compound  space group  case  experiment  functional  remark  result
CaNb2O6  P-3  gap: HSE06, wavelength: 589, thickness: 500  CaNb2O6 (Pbcn): refractive index 2.1 (along b, immersion in S-Se melts)  an independent-particle absorption spectrum (r2SCAN, shifted to HSE06's gap)  -  calculated absorption onset offset E_onset − E_g 0.02 eV; refractive index at a wavelength of 589 nm 2.10; double refraction for 589 nm light 0.246
ordered Rb0.5K0.5Te  Pbam  -  -  an independent-particle absorption spectrum (r2SCAN+rVV10, shifted to HSE06's gap)  -  calculated absorption onset offset E_onset − E_g 0.40 eV; double refraction for 589 nm light 0.701; refractive index at a wavelength of 589 nm 2.48
orthorhombic calcium hafnate  -  gap: G0W0, wavelength: 589, thickness: 500  -  an independent-particle absorption spectrum (r2SCAN, shifted to G0W0's gap)  -  calculated absorption onset offset E_onset − E_g 0.12 eV; refractive index at a wavelength of 589 nm 1.93; double refraction for 589 nm light 0.015
MgPdO3  R-3  gap: G0W0, wavelength: 193, thickness: 500  -  an independent-particle absorption spectrum (r2SCAN, shifted to G0W0's gap)  -  calculated absorption onset offset E_onset − E_g 0.08 eV; refractive index at a wavelength of 193 nm 1.20; double refraction for 193 nm light 0.392
YSiBrF4  P21/m  -  -  an independent-particle absorption spectrum (r2SCAN, shifted to HSE06's gap)  -  calculated absorption onset offset E_onset − E_g 0.00 eV; double refraction for 589 nm light 0.408; refractive index at a wavelength of 589 nm 1.70
Mg2Zn5Al2O14H14Br4Cl2F4  P1  -  -  an independent-particle absorption spectrum (r2SCAN+rVV10, shifted to HSE06's gap)  -  calculated absorption onset offset E_onset − E_g 0.44 eV; double refraction for 589 nm light 0.589
HgMoAsPSe2  P3m1  gap: HSE06, wavelength: 954, thickness: 500  -  an independent-particle absorption spectrum (r2SCAN+rVV10, shifted to HSE06's gap)  -  calculated absorption onset offset E_onset − E_g 0.05 eV; refractive index at a wavelength of 954 nm 4.55; double refraction for 954 nm light 1.115
molybdenum(VI) dichloride dioxide (MoO2Cl2)  R32  -  -  an independent-particle absorption spectrum (r2SCAN, shifted to HSE06's gap)  -  calculated absorption onset offset E_onset − E_g 0.12 eV; double refraction for 589 nm light 0.314; refractive index at a wavelength of 589 nm 2.13
Mg2BeP2  P63/mmc  -  -  an independent-particle absorption spectrum (r2SCAN, shifted to G0W0's gap)  -  calculated absorption onset offset E_onset − E_g 1.28 eV; double refraction for 589 nm light 0.135; refractive index at a wavelength of 589 nm 2.71
Ga3BN4  Cm  -  -  an independent-particle absorption spectrum (r2SCAN, shifted to HSE06's gap)  -  calculated absorption onset offset E_onset − E_g 0.08 eV; double refraction for 589 nm light 0.042; refractive index at a wavelength of 589 nm 2.28
Na2LaTcO6  P21  -  -  an independent-particle absorption spectrum (r2SCAN, shifted to HSE06's gap)  -  calculated absorption onset offset E_onset − E_g 0.11 eV; double refraction for 589 nm light 0.262; refractive index at a wavelength of 589 nm 2.48
beta-gallium selenide  P63/mmc  -  GaSe (phase not stated): size of the birefringence 0.35 (single crystal, approximate), refractive index 3 (at 514 nm, coarsely rounded value)  an independent-particle absorption spectrum (r2SCAN, shifted to HSE06's gap)  -  calculated absorption onset offset E_onset − E_g 0.37 eV; double refraction for 589 nm light 0.046; refractive index at a wavelength of 589 nm 2.95
ordered PbHf0.5Ti0.5O3  P21/c  gap: HSE06, wavelength: 532, thickness: 500  -  an independent-particle absorption spectrum (r2SCAN, shifted to HSE06's gap)  -  calculated absorption onset offset E_onset − E_g 0.61 eV; refractive index at a wavelength of 532 nm 2.53; double refraction for 532 nm light 0.042
KNbO2  P63/mmc  -  -  an independent-particle absorption spectrum (r2SCAN, shifted to HSE06's gap)  -  calculated absorption onset offset E_onset − E_g 0.40 eV; double refraction for 589 nm light 1.357; refractive index at a wavelength of 589 nm 3.15
rutile titanium dioxide  -  -  size of the birefringence 0.287 (rutile, mean value), refractive index 2.6 (rutile, single crystal, at 1000 nm)  an independent-particle absorption spectrum (r2SCAN, shifted to HSE06's gap)  -  calculated absorption onset offset E_onset − E_g 0.49 eV; double refraction for 589 nm light 0.211; refractive index at a wavelength of 589 nm 2.56
La3BeTiS7  P63  -  -  an independent-particle absorption spectrum (r2SCAN, shifted to HSE06's gap)  -  calculated absorption onset offset E_onset − E_g 0.00 eV; double refraction for 589 nm light 1.306; refractive index at a wavelength of 589 nm 2.25
ordered InTa0.5Nb0.5O3  R3  -  -  an independent-particle absorption spectrum (r2SCAN, shifted to HSE06's gap)  -  calculated absorption onset offset E_onset − E_g 0.75 eV; double refraction for 589 nm light 0.024; refractive index at a wavelength of 589 nm 2.33
Na3Cu3SeS2  Cmcm  -  -  an independent-particle absorption spectrum (r2SCAN+rVV10, shifted to HSE06's gap)  -  calculated absorption onset offset E_onset − E_g 0.28 eV; double refraction for 589 nm light 2.920
BOF  Pca21  gap: G0W0, wavelength: 308, thickness: 500  -  an independent-particle absorption spectrum (r2SCAN, shifted to G0W0's gap)  -  calculated absorption onset offset E_onset − E_g 0.65 eV; refractive index at a wavelength of 308 nm 1.44; double refraction for 308 nm light 0.013
gallium monoxide (GaO)  P63/mmc  -  -  an independent-particle absorption spectrum (r2SCAN, shifted to HSE06's gap)  -  calculated absorption onset offset E_onset − E_g 0.28 eV; double refraction for 589 nm light 0.088; refractive index at a wavelength of 589 nm 2.28
NaAu3Ga4S8  Pbam  gap: own, wavelength: 589, thickness: 500  -  r²SCAN  -  calculated absorption onset offset E_onset − E_g 0.20 eV; calculated Kane energy at the minimum direct band gap 0.52 eV; refractive index at a wavelength of 589 nm 2.54; double refraction for 589 nm light 0.298
GeSi2O6  C2  gap: G0W0, wavelength: 589, thickness: 500  -  an independent-particle absorption spectrum (r2SCAN, shifted to G0W0's gap)  -  calculated absorption onset offset E_onset − E_g 0.44 eV; refractive index at a wavelength of 589 nm 1.53; double refraction for 589 nm light 0.008
Li2FeRhO4  Imma  gap: HSE06, wavelength: 193, thickness: 500  -  an independent-particle absorption spectrum (r2SCAN+U, shifted to HSE06's gap)  -  calculated absorption onset offset E_onset − E_g 0.06 eV; refractive index at a wavelength of 193 nm 3.12; double refraction for 193 nm light 0.529
perovskite gadolinium nickelate  Pnma  gap: HSE06, wavelength: 633, thickness: 200  -  an independent-particle absorption spectrum (r2SCAN+U, shifted to HSE06's gap)  -  calculated absorption onset offset E_onset − E_g 0.30 eV; refractive index at a wavelength of 633 nm 2.34; double refraction for 633 nm light 0.184
platinum disulfide (PtS2)  R-3m  gap: HSE06, wavelength: 589, thickness: 500  -  an independent-particle absorption spectrum (r2SCAN, shifted to HSE06's gap)  -  calculated absorption onset offset E_onset − E_g 0.48 eV; refractive index at a wavelength of 589 nm 4.33; double refraction for 589 nm light 0.559
KSe2  Cmc21  -  -  an independent-particle absorption spectrum (r2SCAN+rVV10, shifted to HSE06's gap)  -  calculated absorption onset offset E_onset − E_g 0.17 eV
SiP6SeCl2  P21/c  gap: HSE06, wavelength: 589, thickness: 500  -  an independent-particle absorption spectrum (r2SCAN, shifted to HSE06's gap)  -  calculated absorption onset offset E_onset − E_g 0.00 eV; refractive index at a wavelength of 589 nm 2.74; double refraction for 589 nm light 0.383
ordered LiTa0.125Nb0.875O3  R3  -  -  an independent-particle absorption spectrum (r2SCAN, shifted to HSE06's gap)  -  calculated absorption onset offset E_onset − E_g 0.06 eV; double refraction for 589 nm light 0.097; refractive index at a wavelength of 589 nm 2.20
Nb2V4O9  P-3c1  gap: HSE06, wavelength: 589, thickness: 30  -  an independent-particle absorption spectrum (r2SCAN+U, shifted to HSE06's gap)  -  calculated absorption onset offset E_onset − E_g 0.05 eV; refractive index at a wavelength of 589 nm 3.58; double refraction for 589 nm light 0.759
LiMg11HgAu5Al6O24  P-1  -  -  an independent-particle absorption spectrum (r2SCAN, shifted to HSE06's gap)  -  calculated absorption onset offset E_onset − E_g 0.04 eV; double refraction for 589 nm light 0.460; refractive index at a wavelength of 589 nm 2.42
NdAsSe  Amm2  gap: HSE06, wavelength: 589, thickness: 500  -  an independent-particle absorption spectrum (r2SCAN+rVV10, shifted to HSE06's gap)  4f levels left out  calculated absorption onset offset E_onset − E_g 0.64 eV; refractive index at a wavelength of 589 nm 4.34; double refraction for 589 nm light 1.637
Li2Nb4O11  R3c  gap: HSE06, wavelength: 589, thickness: 500  -  an independent-particle absorption spectrum (r2SCAN, shifted to HSE06's gap)  -  calculated absorption onset offset E_onset − E_g 0.24 eV; refractive index at a wavelength of 589 nm 2.27; double refraction for 589 nm light 0.059